DFT results

| Crystal | Symmetry | System | Method | Average volume per atom [Å³/atom] | experiment |
|---|---|---|---|---|---|
| Ca2CoAg | P4/mmm | -2% biaxial strain in the (001) plane | MACE-MPA-0 (machine-learned potential) | 22 | - |
| Pb2CdH6 | I4/mmm, tetragonal | - | r2SCAN | 13 | - |
| hexagonal-diamond germanium | - | - | r2SCAN | 23 | Ge (Fd-3m): volume 22.64 Å³/atom (298 K, diffraction) |
| LaLuV2O8 | I-4m2, tetragonal | - | PBEsol | 14 | - |
| defect chalcopyrite zinc thiogallate | I-4, tetragonal | - | r2SCAN+D3(BJ) | 20 | - |
| wurtzite cadmium telluride | - | at 1 GPa | Stillinger-Weber (force field) | 33 | CdTe (F-43m) at ambient pressure: volume 34.01 Å³/atom (diffraction) |
| zinc-blende SiGe | - | - | r2SCAN | 21 | - |
| Si2GeO6 | C2, monoclinic | - | MACE-MPA-0+D3(BJ) (machine-learned potential) | 13 | - |
| fcc platinum | - | - | PBEsol | 15 | volume 15.09 Å³/atom (diffraction) |
| WC-type vanadium nitride | - | - | PBE | 9 | VN (Fm-3m): volume 8.77 Å³/atom (diffraction) |
| TlBi2 | P6/mmm, hexagonal | - | revTPSS | 31 | - |
| GaAl3O6 | R-3, rhombohedral | under biaxial strain of -2% in the (0001) plane | MACE-MPA-0+D3(BJ) (machine-learned potential) | 9 | - |